Simulation summary

Q: What does PBEsol give for Ag4Bi4Se7S (space group R3m)?
A: The unit-cell parameter a is 8.228 Å, the c lattice constant is 19.20 Å, the mass density is 8.195 g/cm³ and the mean NN distance is 2.810 Å.

Task: estimate the PBE result for ScAl3N4 (space group Pm-3m) (at 4 GPa).
Answer: unit-cell parameter a 4.192 Å, mass density 4.100 g/cm³, mean NN distance 2.096 Å, min. Sc–1NN distance 2.096 Å, maximum first-shell bond length around scandium 2.096 Å and relative volume change -1.677 %

Q: What does rev-vdW-DF2 give for As4SeO (space group Pc) (at 1 GPa)?
A: The unit-cell parameter a is 6.190 Å, the length of lattice vector b is 10.71 Å, the c lattice constant is 3.762 Å, the mass density is 5.511 g/cm³, the mean NN distance is 2.280 Å and the min. O–1NN distance is 1.728 Å.

Task: estimate the PBE result for NiAg2O2 (space group R-3m).
Answer: unit-cell parameter a 2.920 Å, c lattice constant 25.15 Å, mass density 8.220 g/cm³ and mean NN distance 2.234 Å
In experiments on it, a = 2.919, c = 24.031 Å (layered rhombohedral, powder, X-ray diffraction).